DFT results

Formula	Symmetry	Case	Method	Remark	Result	experiment
BeZnPbTe3	Cc	on the lattice of BeZnCdTe3	DD-RSH-CAM+SOC	-	calculated Eg (direct) 1.409 eV	-
Pb2SnSe2Te	P-3m1	+4.5% biaxial strain in the (10-10) plane	HISS	-	calculated Eg (direct) 0.700 eV; E_strained − E_unstrained 30.67 meV per atom; mean biaxial stress (tension positive) 3.509 GPa	-
SrO2	Cmcm	-	DD-RSH-CAM	-	calculated Eg (direct) 7.602 eV	-
w-BN	P63mc	-	B3LYP	-	calculated Eg (direct) 10.47 eV	BN (hexagonal (h-BN), P63/mmc): smallest direct gap = 6.45 eV (film, doped, 300 K, photocurrent excitation spectroscopy)
Na2CuRhCl6	R3	-	DD-r2SCANH	-	calculated Eg (direct) 3.810 eV	-
Rb2ZrCl6	R-3	+2.4% biaxial strain in the (11-20) plane	HSE06+D3(BJ)	-	calculated Eg (direct) 4.866 eV; E_strained − E_unstrained 3.094 meV per atom; mean biaxial stress (tension positive) 0.709 GPa	-
AlBP2	R3m	at 3 GPa	optB88-vdW	-	calculated Eg (direct) 1.553 eV	-
GeB2Se4	I422	-	HSE06	-	calculated Eg (direct) 2.067 eV	-
RbO2Cl	Cmcm	+1% biaxial strain in the (001) plane	MVS	-	calculated Eg (direct) 3.561 eV	-
Al5As2Sb3	R3m	on the lattice of Ga5As2Sb3	HSE06	-	calculated Eg (direct) 1.128 eV	-
C4S6	P2_1/c	-	evGW0@r2SCAN	-	calculated Eg (direct) 3.110 eV	-
CsZnSb	P-6m2	-	PBEsol+D3(BJ)+SOC	doubtful: the gap is so narrow that the bands may be crossed or inverted	calculated Eg (direct) 0.221 eV	-